vdW-DF-cx run on orthorhombic Pb₃B₃O₁₀N (Pnma, No. 62) finished: atomic volume = 14 Å³ per atom [expt.: volume 13.46 Å³/atom (293 K, diffraction)]
BLYP run on rhodochrosite (MnCO₃) (R-3c, No. 167) finished: atomic volume = 11 Å³ per atom [expt.: volume 10.28 Å³/atom (diffraction)]
revPBE run on orthorhombic ZnCs₂Ge₃Se₈ (P2₁2₁2₁, No. 19) (remark: it relaxed far from the starting structure) finished: atomic volume = 38 Å³ per atom [expt.: volume 30.14 Å³/atom (293 K, diffraction)]
r²SCAN+D3 run on PbFCl-type LaOCl finished: atomic volume = 19 Å³ per atom [expt.: volume 19.47 Å³/atom (293 K, diffraction)]
DFT (PBE) run on NaBa2Cu3S5 (C2/m) finished: atomic volume = 22 Å³ per atom [expt.: volume 21.35 Å³/atom (293 K, diffraction)]
DFT (PBE) run on tetragonal Ta₅Si₃ finished: atomic volume = 16 Å³ per atom [expt.: volume 15.76 Å³/atom (diffraction)]
RPBE run on Hg3AsS4Cl (P63mc) (remark: it relaxed far from the starting structure) finished: atomic volume = 36 Å³ per atom
AM05 run on Sr (Fm-3m) finished: atomic volume = 53 Å³ per atom [expt.: volume 56.32 Å³/atom (diffraction)]
BEEF-vdW run on scheelite WSrO₄ finished: atomic volume = 16 Å³ per atom
DFT (PBEsol) run on orthorhombic NiLuSi₃ (Cmmm, No. 65) finished: atomic volume = 15 Å³ per atom
DFT (PBE) run on half-Heusler BiPdEr finished: atomic volume = 25 Å³ per atom
optB86b-vdW run on β-NaFeO2-type ZnGeN₂ finished: atomic volume = 12 Å³ per atom [expt.: volume 11.40 Å³/atom (diffraction)]
BEEF-vdW run on LaCuOSe (P4/nmm) finished: atomic volume = 19 Å³ per atom [expt.: volume 18.19 Å³/atom (diffraction)]
rVV10 run on vacancy-ordered double perovskite SnRb₂Br₆ (Fm-3m, No. 225) finished: atomic volume = 34 Å³ per atom
vdW-DF-cx run on tetragonal AlNaGe (P4/nmm, No. 129) finished: atomic volume = 21 Å³ per atom [expt.: volume 21.46 Å³/atom (diffraction)]
AM05 run on trigonal Cd₂EuP₂ (P-3m1, No. 164) finished: atomic volume = 22 Å³ per atom
PBE0 run on scheelite-type NaIO₄ finished: atomic volume = 14 Å³ per atom [expt.: volume 14.18 Å³/atom (diffraction)]
HSEsol run on Li2WO3(TeO3) (P21/c) finished: atomic volume = 12 Å³ per atom [expt.: volume 12.21 Å³/atom (293 K, diffraction)]
BEEF-vdW run on CsCl-type IrZr finished: atomic volume = 18 Å³ per atom [expt.: volume 18.26 Å³/atom (diffraction)]
r2SCAN meta-GGA run on monoclinic SnCdNa₂S₄ (C2, No. 5) finished: atomic volume = 27 Å³ per atom
HSEsol run on Ba2BiFeS5 (Pnma) finished: atomic volume = 26 Å³ per atom [expt.: volume 26.52 Å³/atom (293 K, diffraction)]
BLYP run on Heusler SnHfRu₂ finished: atomic volume = 17 Å³ per atom
HSE06+D3 run on rock-salt BaO (Fm-3m, No. 225) finished: atomic volume = 20 Å³ per atom
r2SCAN meta-GGA run on delta-PbCsI₃ finished: atomic volume = 47 Å³ per atom [expt.: volume 44.39 Å³/atom (293 K, diffraction)]